TlGdS2 (R-3m, No. 166); r²SCAN; maximum local spin moment: 7.001 Bohr magnetons
WNiO4 (P2/c, No. 13), ε_biax = +2% in the (001) plane; PBEsol0 (remark: not the ground state); maximum local spin moment: 1.745 Bohr magnetons [lab value: unstrained WNiO4 (P2/c): ordered moment 2.25 μB (single crystal, for Ni, single-crystal neutron diffraction)]